{"formula": "alpha'-distrontium silicate", "xc": "DD-RSH-CAM with spin-orbit coupling", "calculated energy band gap [eV]": 8.16}
{"formula": "Tl2MnSnSe4", "sg": "I-42m", "xc": "r²SCAN+rVV10", "calculated energy band gap [eV]": 0.85}
{"formula": "CrMn₅O₈", "sg": "C2/m, No. 12", "xc": "HSE06", "calculated energy band gap [eV]": 2.36}
{"formula": "ordered HgGe₀.₅Si₀.₅Sb₂", "sg": "I-4, No. 82", "xc": "r²SCAN+rVV10", "calculated energy band gap [eV]": 0.00}
{"formula": "MgDy₄S₇", "sg": "Cm, No. 8", "xc": "HSE06", "remark": "4f levels left out", "calculated energy band gap [eV]": 1.76}
{"formula": "CaIr2Ge2", "sg": "I4/mmm", "xc": "r²SCAN", "calculated energy band gap [eV]": 0.00}
{"formula": "Al₂CTe", "sg": "I-42d, No. 122", "xc": "HSE06 with spin-orbit coupling", "calculated energy band gap [eV]": 1.26}
{"formula": "Na₃VO₄ (trisodium orthovanadate)", "sg": "I-42m, No. 121", "xc": "DD-r²SCANH", "calculated energy band gap [eV]": 7.98}
{"formula": "AgCuHgGeTe4", "sg": "I-4", "xc": "HSE06", "remark": "without spin-orbit coupling", "calculated energy band gap [eV]": 0.21}
{"formula": "NbRuSr₂O₆", "sg": "I4/m, No. 87", "xc": "r²SCAN", "calculated energy band gap [eV]": 0.00}
{"formula": "ZnIrPr₂", "sg": "P2₁/m, No. 11", "xc": "r²SCAN", "remark": "4f levels left out", "calculated energy band gap [eV]": 0.00}
{"formula": "HgMg₂S₃", "sg": "Cmc2₁, No. 36", "xc": "HSE06", "calculated energy band gap [eV]": 3.02}
{"formula": "Ba3B2N4", "sg": "P212121", "xc": "HSE06", "calculated energy band gap [eV]": 3.57}
{"formula": "C5A3 (C5A3)", "xc": "an optimally tuned hybrid", "calculated energy band gap [eV]": 7.57}
{"formula": "monoclinic iron(III) arsenate", "xc": "r²SCAN+U", "calculated energy band gap [eV]": 2.97}
{"formula": "Ir₂HfMg", "sg": "Fm-3m, No. 225", "xc": "r²SCAN", "calculated energy band gap [eV]": 0.00}
{"formula": "Ba10Bi4O3", "sg": "I4/mmm", "xc": "r²SCAN", "calculated energy band gap [eV]": 0.00}
{"formula": "In₂Te₃ (indium sesquitelluride)", "sg": "Imm2, No. 44", "experimental value": "In2Te3 (F-43m): band gap 1.0 eV (298 K)", "xc": "HSE06", "calculated energy band gap [eV]": 0.93}
{"formula": "Ag3PTe2S2", "sg": "Pmn21", "xc": "HSE06", "calculated energy band gap [eV]": 0.68}
{"formula": "Ga₂SiTe", "sg": "I-42d, No. 122", "xc": "an optimally tuned hybrid with spin-orbit coupling", "calculated energy band gap [eV]": 1.27}
{"formula": "Cs4P2Se9", "sg": "C2/c", "xc": "HSE06", "calculated energy band gap [eV]": 2.44}
{"formula": "HfTi2O6", "sg": "C2/m", "xc": "r²SCAN", "calculated energy band gap [eV]": 3.46}
{"formula": "ZnMg₂As₂", "sg": "P3m1, No. 156", "case": "start: r²SCAN", "xc": "GW (G0W0@r²SCAN)", "calculated energy band gap [eV]": 1.40}
{"formula": "GaSbO4", "sg": "Cmmm", "xc": "HSE06", "calculated energy band gap [eV]": 3.16}
{"formula": "ZnBe3Te4", "sg": "I-42m", "xc": "HSE06", "calculated energy band gap [eV]": 2.75}
{"formula": "CaGe₄O₉", "sg": "P321, No. 150", "xc": "HSE06", "calculated energy band gap [eV]": 5.12}
{"formula": "Sc2O2Se", "sg": "P-3m1", "xc": "DD-r²SCANH with spin-orbit coupling", "calculated energy band gap [eV]": 2.26}
{"formula": "Ge3TeSe2", "sg": "P-3m1", "xc": "HSE06", "calculated energy band gap [eV]": 0.00}
{"formula": "PdNa₂S₂", "sg": "Cmc2₁, No. 36", "xc": "HSE06", "calculated energy band gap [eV]": 2.03}
{"formula": "Ca2Ir3O8", "sg": "R-3m", "xc": "r²SCAN", "calculated energy band gap [eV]": 0.00}
{"formula": "HoVO4", "sg": "I41/a", "experimental value": "HoVO4 (I41/amd): band gap 3.79 eV (optical absorption)", "xc": "DD-r²SCANH", "remark": "4f levels left out", "calculated energy band gap [eV]": 5.04}
{"formula": "Ag2CdSnTe3S", "sg": "Cm", "xc": "HSE06", "calculated energy band gap [eV]": 0.66}